Simulation summary

indium nitride
functional: revPBE+D3
a: 3.553 Å
cell length c: 5.744 Å
measured: a = 3.533, c = 5.693 Å (hexagonal)

hcp Zn in P63/mmc
functional: vdW-DF-cx
a: 2.603 Å
cell length c: 4.920 Å
measured: a = 2.664, c = 4.945 Å (hcp, 298 K)

half-Heusler HfCoSb
functional: DFT (PBEsol)
a: 5.994 Å
measured: a = 6.038 Å

Ba1 Cu1 F1 Te1 in P4/nmm
functional: r²SCAN+rVV10
a: 4.405 Å
cell length c: 9.288 Å
measured: a = 4.43, c = 9.371 Å (cell quoted from ICSD entry 245624)